Ba4Os6O19 [I23, cubic] by a learned potential, quasi-harmonic to first order, on a structure that the potential relaxed and DFT didn't -> coefficient of linear thermal expansion parallel to c at 300 K (machine learning force field) 6.7 ×10⁻⁶ K⁻¹
La3Co8 [Im-3m, cubic] by a learned potential, quasi-harmonic to first order, on a structure that the potential relaxed and DFT didn't -> coefficient of linear thermal expansion parallel to c at 300 K (machine learning force field) 13.7 ×10⁻⁶ K⁻¹
HfVCo [Imma] by a learned potential, quasi-harmonic to first order, on a structure that the potential relaxed and DFT didn't -> coefficient of linear thermal expansion parallel to c at 300 K (machine learning force field) 9.1 ×10⁻⁶ K⁻¹
phosphorus oxynitride (PON) [P4_1, tetragonal] by a learned potential, quasi-harmonic to first order, on a structure that the potential relaxed and DFT didn't -> coefficient of linear thermal expansion parallel to c at 300 K (machine learning force field) 8.7 ×10⁻⁶ K⁻¹
tin nitride (Sn3N4) [Fd-3m, cubic] by a learned potential, quasi-harmonic to first order, on a structure that the potential relaxed and DFT didn't -> coefficient of linear thermal expansion parallel to c at 300 K (machine learning force field) 4.7 ×10⁻⁶ K⁻¹
Ti3Fe2Ga [Fd-3m] by a learned potential, quasi-harmonic to first order, on a structure that the potential relaxed and DFT didn't -> coefficient of linear thermal expansion parallel to c at 300 K (machine learning force field) 10.2 ×10⁻⁶ K⁻¹
Re4Al3 [I4/mmm, tetragonal] by a learned potential, quasi-harmonic to first order, on a structure that the potential relaxed and DFT didn't -> coefficient of linear thermal expansion parallel to c at 300 K (machine learning force field) 6.1 ×10⁻⁶ K⁻¹
Ba4Re6O19 [I23, cubic] by a learned potential, quasi-harmonic to first order, on a structure that the potential relaxed and DFT didn't -> coefficient of linear thermal expansion parallel to c at 300 K (machine learning force field) 5.6 ×10⁻⁶ K⁻¹
strontium hafnate (SrHfO3) [Pnma, orthorhombic] by a learned potential, quasi-harmonic to first order, on a structure that the potential relaxed and DFT didn't -> coefficient of linear thermal expansion parallel to c at 300 K (machine learning force field) 11.0 ×10⁻⁶ K⁻¹; vs experiment: linear thermal expansion coefficient = 11.3 10⁻⁶/K (perovskite, polycrystal, 300 to 1200 K)
vanadium disilicide (VSi2) [P6_222, hexagonal] by a learned potential, quasi-harmonic to first order, on a structure that the potential relaxed and DFT didn't -> coefficient of linear thermal expansion parallel to c at 300 K (machine learning force field) 7.1 ×10⁻⁶ K⁻¹; vs experiment: linear thermal expansion coefficient = 11 10⁻⁶/K (hexagonal)
LiNiAsO4 [Imma, orthorhombic] by a learned potential, quasi-harmonic to first order, on a structure that the potential relaxed and DFT didn't -> coefficient of linear thermal expansion parallel to c at 300 K (machine learning force field) 6.0 ×10⁻⁶ K⁻¹
Cd3Sc2Ge3S12 [P312, trigonal] by a learned potential, quasi-harmonic to first order, on a structure that the potential relaxed and DFT didn't -> coefficient of linear thermal expansion parallel to c at 300 K (machine learning force field) 0.5 ×10⁻⁶ K⁻¹
Cs2HgPdF6 [Fm-3m] by a learned potential, quasi-harmonic to first order, on a structure that the potential relaxed and DFT didn't -> coefficient of linear thermal expansion parallel to c at 300 K (machine learning force field) 12.1 ×10⁻⁶ K⁻¹
nickel(II) sulfide (NiS) [Pm-3m, cubic] by a learned potential, quasi-harmonic to first order, on a structure that the potential relaxed and DFT didn't -> coefficient of linear thermal expansion parallel to c at 300 K (machine learning force field) 9.8 ×10⁻⁶ K⁻¹; vs experiment: NiS (R3m): linear thermal expansion coefficient = 14.5 10⁻⁶/K (295 K)
Sc2GaS4 [R-3m, rhombohedral] by a learned potential, quasi-harmonic to first order, on a structure that the potential relaxed and DFT didn't -> coefficient of linear thermal expansion parallel to c at 300 K (machine learning force field) 5.6 ×10⁻⁶ K⁻¹
BaLa2ZnO5 [I4/mcm, tetragonal] by a learned potential, quasi-harmonic to first order, on a structure that the potential relaxed and DFT didn't -> coefficient of linear thermal expansion parallel to c at 300 K (machine learning force field) 7.5 ×10⁻⁶ K⁻¹